We ran HSE06 on Hg2Cd3Se4Te (No. 44) and found that its theoretical band gap is 0.62 eV.
We ran Stillinger-Weber (force field) on CdHg7S5Se3 (P3m1) and found that its modulus of rigidity (Hill average) is 23.59 GPa, its isotropic Young's modulus in the Voigt–Reuss–Hill (VRH) scheme is 62.66 GPa, its elastic stiffness constant C11 is 94.31 GPa, its elastic stiffness constant C12 is 46.14 GPa, its elastic stiffness constant C13 is 41.88 GPa and its elastic stiffness constant C33 is 98.68 GPa.
We ran LDA on Al6CuAgPt2 (No. 156) (remark: doubtful: it includes the strain energy of another functional's geometry) and found that its formation enthalpy is -0.56 eV/atom.
When LaYAg3Zn (Cm) (-2% biaxial strain in the (100) plane) is calculated with r2SCAN, the theoretical band gap is 0.00 eV.
We ran r2SCAN on a two-dimensional crystal of Ti2SSe3 and found that its electronic DOS in a window of about ±0.2 eV centered on the Fermi energy is 0.206 states/eV per atom.
We ran r2SCAN on BeMg3S4 (I-42m) (on the lattice of BeCd3S4) and found that its elastic stiffness constant C13 is 36.14 GPa, its elastic stiffness constant C33 is 70.41 GPa, its elastic stiffness constant C44 is 37.51 GPa, its polycrystalline Poisson's ratio ν (Hill average) is 0.255, its polycrystalline P-wave velocity is 6.590 km s⁻¹ and its transverse sound velocity vt of the polycrystalline aggregate is 3.780 km s⁻¹.
We ran MACE-MPA-0 (machine-learned potential) on Ni2PdPtFe4 (No. 65) (P = 5 GPa) and found that its cell volume per atom is 12.5 Å³ per atom.
We ran r2SCAN on B2 AgMg (Pm-3m) (remark: without LO-TO splitting) and found that its highest phonon wavenumber at q = 0 (without LO–TO splitting) is 206 1/cm.
We ran PBEsol on orthorhombic MnCoSi (Pnma) (+2% biaxial strain in the (001) plane) and found that its cell volume per atom is 11.8 Å³ per atom. Experimentally, unstrained MnCoSi (Pnma) has a volume of 12.27 Å³/atom (diffraction).
When C6F6 (No. 14) is calculated with PET-MAD-S 1.6+D3(BJ) (machine-learned potential), the cell volume per atom is 12.0 Å³ per atom. In the lab, C6F6 (I41/a) shows a volume of 12.62 Å³/atom (125 K, diffraction).
We ran HSE06 on HfK2HF5 (No. 38) (P = 4 GPa) and found that its theoretical smallest valence-to-conduction band gap at the same k-point is 6.947 eV and its median of the optical transition energies is 14.54 eV.
When Mo3Ta2V2 (No. 12) is calculated with PET-MAD-S 1.6 (machine-learned potential), the lowest ω_opt(Γ) (< 0 if imaginary) is 122.0 1/cm.
We ran r2SCAN-L on NiCuYBaO5 (No. 99) and found that its spectral reflectance at 589 nm is 43.24 %, its n at 589 nm is 1.243, its extinction coefficient at 589 nm is 1.931, its n at 193 nm is 2.037 and its extinction coefficient at 193 nm is 0.617.
We ran r2SCAN on yttrium oxytelluride (Y2O2Te) (No. 139) (remark: without LO-TO splitting) and found that its highest phonon wavenumber at q = 0 (without LO–TO splitting) is 516 1/cm.
When SnGe6Se3Te4 (No. 160) (+0.75% equibiaxial strain in (0001)) is calculated with rev-vdW-DF2 (remark: doubtful), the electron effective mass is 0.36 mₑ.
We ran GAM on CuBiO2 (No. 166) (remark: without LO-TO splitting) and found that its highest phonon wavenumber at q = 0 (without LO–TO splitting) is 561 1/cm.
We ran SevenNet-l3i5 (machine-learned potential) on Ta2Nb2CN3 (Cm) (-3% uniaxial strain along [100]) and found that its total energy per atom referenced to zero strain is 12.11 meV/atom and its uniaxial stress (+ tensile, − compressive) is -11.70 GPa.
We ran MACE-MPA-0 (machine-learned potential) on Mn4NiIr3 (I4/mmm) and found that its formation enthalpy is -0.16 eV/atom.
When InAgAu2 (No. 139) is calculated with optB86b-vdW, the formation enthalpy is -0.12 eV/atom.
When Fe3C (R-3c) (spins parallel) is calculated with r2SCAN (remark: doubtful), the cell volume per atom is 10.3 Å³ per atom. Measurements on Fe3C (Pnma) find a volume of 9.67 Å³/atom (80 K, diffraction).
When RuLa3Mg (No. 221) is calculated with MACE-MPA-0 (machine-learned potential), the modulus of rigidity (Hill average) is 22.28 GPa, the isotropic Young's modulus in the Voigt–Reuss–Hill (VRH) scheme is 57.43 GPa, the elastic stiffness constant C11 is 80.90 GPa, the elastic stiffness constant C12 is 27.54 GPa, the elastic stiffness constant C44 is 19.75 GPa and the polycrystalline Poisson's ratio ν (Hill average) is 0.289.
We ran r2SCAN on AgLa5S8 (No. 82) (+1.6% (100) biaxial strain, out-of-plane dimension fixed) and found that its total energy per atom referenced to zero strain is 5.398 meV/atom and its direction-averaged in-plane stress σip (positive for tension) is 2.241 GPa.
When AlNi7 (No. 139) is calculated with SevenNet-l3i5 (machine-learned potential), the formation enthalpy is -0.22 eV/atom.
When HfLu2MgO6 (No. 146) is calculated with PBEsol, the E_onset (α = 10 μm⁻¹) is 5.067 eV, the spectral reflectance at 589 nm is 13.41 %, the n at 589 nm is 2.156, the extinction coefficient at 589 nm is 0.000, the n at 193 nm is 2.408 and the extinction coefficient at 193 nm is 0.910.
We ran r2SCAN on FeRh4 (No. 166) (P = 4 GPa) (remark: doubtful) and found that its cell volume per atom is 13.3 Å³ per atom.
We ran LDA on tetragonal YC2 (I4/mmm) (-1% uniaxial strain along [110]) and found that its electronic DOS in a window of about ±0.2 eV centered on the Fermi energy is 0.238 states/eV per atom, its mean magnitude of the group velocity on the Fermi surface is 9.912 10⁵ m/s, its total energy per atom referenced to zero strain is 1.039 meV/atom and its uniaxial stress (+ tensile, − compressive) is -2.565 GPa.
When stolzite (lead tungstate) is calculated with HSE06, the cell volume per atom is 15.3 Å³ per atom. As measured, it has a volume of 14.91 Å³/atom (1 K, diffraction).
We ran LDA on Fe5Ga (C2/m) (no spin) and found that its electronic DOS in a window of about ±0.2 eV centered on the Fermi energy is 1.437 states/eV per atom and its ΔE relative to the FM-initialized calculation is 6.46 meV per Fe atom.
When InPd2Zr2P (No. 122) is calculated with WC, the E_onset (α = 10 μm⁻¹) is 1.201 eV, the spectral reflectance at 589 nm is 52.70 %, the n at 589 nm is 4.764, the extinction coefficient at 589 nm is 2.658, the n at 193 nm is 1.720 and the extinction coefficient at 193 nm is 2.768.
We ran GW (G0W0@r2SCAN) on wurtzite zinc sulfide (No. 186) and found that its theoretical smallest valence-to-conduction band gap at the same k-point is 3.764 eV. As measured, it has a band gap of 3.91 eV (2H, 2 K, gap at Gamma).
When WGa3Sc3O12 (No. 146) is calculated with OFR2 (remark: doubtful), the electron effective mass is 3.39 mₑ.
When LiCo2Zr2 (No. 71) (uniaxial ε_[010] = -3%, ε⊥ = 0) is calculated with PET-OMat-S (machine-learned potential), the total energy per atom referenced to zero strain is 7.867 meV/atom and the uniaxial stress (+ tensile, − compressive) is -5.542 GPa.